Within DFT-LDA, AlAu6Y2 in No. 12 is found to have a density of states within about 0.2 eV of the Fermi level of 0.387 states/eV per atom.

Zn2PN3 in Cmce was studied in optPBE-vdW, where its volume equals 10 Å³ per atom.

Ca3SiN3 in No. 148 was studied in GGA-PBEsol, where its formation energy equals -1.2 eV per atom.

Within DFT-LDA, In4CuAg2 in No. 12 (at 2 GPa) is found to have a density of states within about 0.2 eV of the Fermi level of 0.367 states/eV per atom.

Within r2SCAN+D3(BJ), arsenic monosulfide (AsS) in No. 15 (at 3 GPa) is found to have a calculated band gap of 1.5 eV. Experimentally, AsS (realgar, P21/c) at ambient pressure has a band gap of 2.5 eV.

Within r²SCAN, Pd5Ba6O15 in No. 155 is found to have a formation energy of -1.7 eV per atom.

Within DFT-LDA, VTiZrN3 in No. 156 is found to have a density of states within about 0.2 eV of the Fermi level of 0.496 states/eV per atom.

beta-KrF2 in P42/mnm (at 4 GPa) was studied in r2SCAN+rVV10, where its volume equals 17 Å³ per atom.

Within HISS, BiSn3Ni4Ba2 in No. 115 is found to have a calculated band gap of 0.0 eV.

Within WC, Al3RhMg2 in No. 166 is found to have a density of states within about 0.2 eV of the Fermi level of 0.331 states/eV per atom.

MoNb4Si3C8 in No. 156 (+1.6% biaxial strain in the (0001) plane, other dimensions held) was studied in r²SCAN (remark: doubtful: the average over energy may be far from the value at the Fermi level itself, and can even change the other way), where its density of states within about 0.4 eV of the Fermi level equals 0.444 states/eV per atom.

C38-type manganese aluminum germanide (+0.5% uniaxial strain along [100]) was studied in HSE, where its calculated band gap equals 0.0 eV. In experiments on unstrained MnAlGe (P4/nmm), the band gap is 0 eV (metallic, no gap).

Within HSE, potassium hexafluoropalladate(IV) (K2PdF6) in No. 225 is found to have a density of 3.390 g/cm³, a mean distance to the nearest neighbour of 2.139 Å, a lattice constant a of 8.364 Å and a mean distance from the K site to its 12 nearest neighbours of 2.963 Å.

Mo4AuGeC2 in P-6m2 was studied in r²SCAN, where its density of states within about 0.2 eV of the Fermi level equals 0.532 states/eV per atom, its shear modulus (Hill average) equals 75.76 GPa, its Young's modulus (Hill average) equals 204.5 GPa, its elastic constant C11 equals 328.6 GPa, its elastic constant C12 equals 142.4 GPa and its elastic constant C13 equals 195.1 GPa.

Within GGA-PBEsol, Co5Ir2 in C2/m is found to have a formation energy of 0.0 eV per atom.

Within GGA-PBEsol, FeVO4 in C2/m (remark: not the ground state; doubtful; without LO-TO splitting) is found to have a highest zone-center phonon of 879 cm⁻¹.

Within DFT-LDA, SnInAu in No. 160 is found to have a density of states within about 0.2 eV of the Fermi level of 0.446 states/eV per atom.

Within GGA-PBEsol, AuZrSc4 in No. 123 is found to have a bulk modulus of 69 GPa.

MoTi4CN2 in No. 187 was studied in GFN1-xTB (tight binding) (remark: without LO-TO splitting), where its highest zone-center phonon equals 480 cm⁻¹.

SbScO3 in R3m was studied in MACE-MPA-0 (machine-learned potential), where its shear modulus (Hill average) equals 36.47 GPa, its Young's modulus (Hill average) equals 95.56 GPa, its elastic constant C11 equals 193.5 GPa, its elastic constant C12 equals 95.16 GPa, its elastic constant C13 equals 39.62 GPa and its elastic constant C33 equals 94.28 GPa.

Within r2SCAN-L, InZn4Cu5 in No. 123 (+0.8% uniaxial strain along [110]) is found to have a density of states within about 0.2 eV of the Fermi level of 0.231 states/eV per atom.

MnCd3Te4 in No. 160 was studied in HSE, where its volume equals 35 Å³ per atom.

Within HISS, Cu2ZnO3 in No. 65 is found to have a density of states within about 0.2 eV of the Fermi level of 0.267 states/eV per atom.

Within r²SCAN, Ag2MgTeSe4 in No. 74 (+0.5% biaxial strain in the (010) plane) is found to have a lattice constant a of 7.959 Å, a lattice constant b of 7.982 Å, a lattice constant c of 11.33 Å, a density of 6.309 g/cm³, a mean distance to the nearest neighbour of 2.786 Å and a shortest distance from Se to its first shell of neighbours of 2.754 Å.